Simulation summary

When GaAl2Sb3 (space group Imm2) (-1% uniaxial deformation along [010]) is calculated with HSE06@PBE, the calculated Eg is 1.19 eV.

Experimentally, GeO2 (P42/mnm) has a = 4.4, c = 2.9 Å (tetragonal) and a density of 6.28 g/cm³ (rutile, 298 K). When tetragonal germanium dioxide (initial structure: rutile) is calculated with DFT-PBEsol, the lattice parameter a is 4.426 angstrom, the lattice constant c is 2.887 angstrom, the mass density is 6.144 g cm⁻³, the average nearest-neighbor distance ⟨dNN⟩ is 1.885 angstrom and the shortest interatomic distance involving Ge is 1.885 angstrom.

When Mo0.5W0.5Se2 (monolayer, P63/mmc) is measured, the optical gap is 1.57 eV (monolayer, 300 K, photoluminescence). When WMoSe4 (space group P-6m2) (+1.5% isotropic strain within the (0001) plane) is calculated with PBE0, the calculated Eg is 1.92 eV.

When CuPt-type InAlP2 (-1.5% isotropic strain within the (0001) plane) is calculated with DFT (LDA), the cell volume per atom is 22.1 Å³/atom.

We ran DFT (LDA) on ZrSn4S10 (space group P-3m1) (-1.6% isotropic strain within the (0001) plane) and found that its calculated Eg (direct) is 1.195 eV.

Experiment gives BP (zinc blende, F-43m) a highest zone-centre phonon of 794 cm⁻¹ (300 K, Raman scattering). When boron phosphide (BP) (space group P-6m2) is calculated with GFN1-xTB (tight binding) (remark: without LO-TO splitting), the highest-frequency Γ mode without LO–TO splitting is 922 cm^-1.

When Mo0.25W0.75S2 (alloy, P63/mmc) is measured, the optical gap is 1.9 eV (1 layer, reflectance contrast at room temperature). We ran GW (G0W0 from PBE) on W3MoS8 (space group Pmm2) (biaxially strained by -3.6% in the (010) plane, cell otherwise fixed) and found that its calculated Eg (direct) is 1.546 eV.

We ran vdW-DF-cx on Mn2FeNi9 (space group Cmmm) and found that its average DOS within approximately ±0.4 eV of the Fermi level is 0.904 states/eV per atom, its near-EF spin polarization is -6.16 % and its highest spin moment of any atom is 3.158 Bohr magnetons.